{"compound": "Hf3MoSi4", "space_group": "Pm", "method": "DFT-PBEsol", "near-Fermi-level density of states (DOS, window half-width ≈ 0.2 eV) [states/eV per atom]": 0.515, "near-EF spin polarization [%]": 8.55, "maximum atom-resolved spin moment [Bohr magnetons]": 0.317}
{"compound": "LaS", "space_group": "Fm-3m", "system": "on the lattice of YS", "method": "DFT-PBEsol", "near-Fermi-level density of states (DOS, window half-width ≈ 0.2 eV) [states/eV per atom]": 0.437, "average Fermi velocity [10⁵ m/s]": 8.544}
{"compound": "TiNbAlC", "space_group": "P-3m1, No. 164", "method": "DFT-PBE", "near-Fermi-level density of states (DOS, window half-width ≈ 0.2 eV) [states/eV per atom]": 0.305}
{"compound": "Heusler MnNi2Sn", "space_group": "Fm-3m", "method": "DFT-PBEsol", "near-Fermi-level density of states (DOS, window half-width ≈ 0.2 eV) [states/eV per atom]": 0.660, "average Fermi velocity [10⁵ m/s]": 4.401, "near-EF spin polarization [%]": -27.68, "Voigt–Reuss–Hill shear modulus [GPa]": 40.00, "polycrystalline Young's modulus (Hill) [GPa]": 110.9, "elastic stiffness constant C11 [GPa]": 175.5}
{"compound": "ZrTaSe4", "system": "sheet", "method": "DFT (LDA)", "near-Fermi-level density of states (DOS, window half-width ≈ 0.2 eV) [states/eV per atom]": 0.363}
{"compound": "Li2AuGe", "space_group": "F-43m, No. 216", "system": "at p = 4.5 GPa", "method": "DFT (r2SCAN)", "near-Fermi-level density of states (DOS, window half-width ≈ 0.2 eV) [states/eV per atom]": 0.236, "average Fermi velocity [10⁵ m/s]": 10.39}
{"compound": "SrMn2As2", "space_group": "P-3m1", "system": "+2% biaxial strain in the (0001) plane, other dimensions held", "measured": "unstrained SrMn2As2 (trigonal CaAl2Si2-type, P-3m1): ordered moment 3.6 μB (for Mn, neutron diffraction)", "method": "DFT-PBEsol", "remark": "not the ground state", "near-Fermi-level density of states (DOS, window half-width ≈ 0.2 eV) [states/eV per atom]": 0.869, "near-EF spin polarization [%]": -29.81, "maximum atom-resolved spin moment [Bohr magnetons]": 2.561, "strain energy [meV atom⁻¹]": 6.269, "mean biaxial stress (tension positive) [GPa]": 2.584}
{"compound": "ZnAl2S4", "system": "sheet", "method": "PBE+D3(BJ)", "near-Fermi-level density of states (DOS, window half-width ≈ 0.2 eV) [states/eV per atom]": 0.175}